Calculated properties

* Co8N (Fm-3m), (111) face, 16.4 Å film: HISS (remark: doubtful: the run may have ended in a false, metastable or unconverged electronic or spin state) net magnetic moment 1.61 μB per atom
* MgZrN2 (I4_1/amd), (101) face, 4.0 Å film: r2SCAN surface energy 1.49 J/m²
* Ti2HfCN2 (P-3m1), substitutional P on the N site (P_N) (site 3 of 3), 1 in 16: PBEsol density of states within about 0.4 eV of the Fermi level 0.335 states/eV per atom
* HfZrAl4 (F-43m), substitutional W on the Zr site (W_Zr), 1 in 4: HSE06 substitution energy 2.51 eV
* SrAuAs (P-6m2), (11-20) face, 4.4 Å film: r2SCAN ionization potential 3.14 eV
* MnC4N6 (P4_2/mnm): r²SCAN+rVV10 (remark: not the ground state) largest spin moment on one atom 4.335 μB [experiment: MnC4N6 (Pnnm): ordered moment = 4.61 μB (for Mn, neutron powder diffraction)]
* K2AgAuS2 (C2/m), (010) face, 9.5 Å film: TM electron affinity 2.40 eV
* YSc2PtGa3Ge2 (Amm2), (010) face, 5.9 Å film: r2SCAN (remark: doubtful) work function 3.64 eV
* AgCrP2S6 (P2/c), sheet, 2 layers: rVV10 (remark: not the ground state) mean electron effective mass 1.36 electron masses
* Ta2W5MoN8 (P1), neutral N vacancy (V_N) (site 3 of 8), 32-atom cell, from the pure elements: PBEsol formation energy 0.33 eV
* Ni2Cu3Al3 (P-62m), neutral Cu vacancy (V_Cu), 24-atom cell: LDA density of states within about 0.4 eV of the Fermi level 0.333 states/eV per atom
* Au7Al5 (C2/m), substitutional Tl on the Al site (Tl_Al) (12-fold site), 1 in 15: r2SCAN density of states within about 0.4 eV of the Fermi level 0.266 states/eV per atom
* In3BiSe (P2_1/m): r2SCAN (remark: doubtful: it includes the strain energy of another functional's geometry) formation energy -0.22 eV per atom
* PtSe (P4_2/m), neutral Pt interstitial (Pt_i), 32-atom cell, Pt-rich: revTPSS (remark: doubtful: it includes the strain energy of another functional's geometry) formation energy 2.66 eV
* InGa4AlAs6 (Pm), neutral Ga-on-Al antisite defect (Ga_Al), 48-atom cell, from the pure elements: r2SCAN formation energy 0.34 eV
* Mn3Cu4Ge2 (P-62m), (10-10) face, 12.0 Å film: r²SCAN+rVV10 net magnetic moment 1.27 μB per atom